r2SCAN predicts that Zn2La2SiGe (space group C2221, No. 20) has a formation energy from the elements of -0.72 eV/atom.
rVV10 predicts that AlPSiS (space group P3m1) has a lowest zone-centre optic mode frequency (negative when imaginary) of 96.32 cm^-1.
r2SCAN gives Al8Ni3CoRu4 (space group I4/mmm, No. 139) a formation energy from the elements of -0.77 eV/atom.
optB88-vdW predicts that the (0001) face of Al2HfSc4 (space group R-3m, No. 166) (7.3 Å film) has a work function φ of 2.81 eV.
r2SCAN gives La3SbO3 (space group C2/m, No. 12) a formation energy from the elements of -3.14 eV/atom.
r2SCAN gives Sc3AsS2 (space group C2/m) an elastic Debye temperature θ_D of 487.3 K.
r²SCAN+SOC predicts that Hf4AlP (space group I422) has an average DOS within approximately ±0.4 eV of the Fermi level of 0.420 states/eV per atom.
PBEsol gives the point defect Gd(Ti) in TiBa2O4 (space group P21/c, No. 14) (1 in 4) a total magnetization of the cell of 6 μ_B and a highest spin moment of any atom of 6.732 μ_B.
MACE-MPA-0 (machine-learned potential) gives the point defect As(Se) in ZnCdMg2Se4 (space group I-42m, No. 121) (1 in 16) an energy of substitution of 1.69 eV.
HSE12 predicts that Ti2Zr2N3 (space group C2/m, No. 12) has an average DOS within approximately ±0.2 eV of the Fermi level of 0.335 states/eV per atom.
PBEsol gives CdCo3N (space group Pm-3m, No. 221) a unit cell dimension a of 3.784 Å. In experiments on it, a = 3.842 Å (diffraction).
r2SCAN predicts that the (10-11) face of AlB2-type ZrB2 (6.5 Å film) has a mean distance to the closest neighbouring atom of 2.001 Å, a z_max − z_min of the slab's atomic positions of 4.756 Å and a shortest nearest-neighbor distance of 1.760 Å.
HSE06 gives the point defect S(C) in Mo2CaGe2C (space group P4/mmm, No. 123) (1 in 4) an energy of substitution of -0.71 eV.
PBEsol predicts that TiAgCuMgS4 (space group I-4, No. 82) has a hole effective mass (harmonic mean over directions) of 1.161 m0, a Voigt–Reuss–Hill shear modulus of 15.36 GPa, a VRH-averaged elastic modulus E of 43.07 GPa, a stiffness matrix element C11 of 88.28 GPa, a stiffness matrix element C12 of 63.71 GPa and a stiffness matrix element C13 of 67.28 GPa.
HSE06 gives the (110) face of ZnLa2Ca (space group P4mm, No. 99) (5.2 Å film) a work function φ of 2.75 eV.
r2SCAN gives the point defect Rh(Al) in A15 AlNb3 (space group Pm-3n, No. 223) (1 in 8) an energy of substitution of -0.65 eV.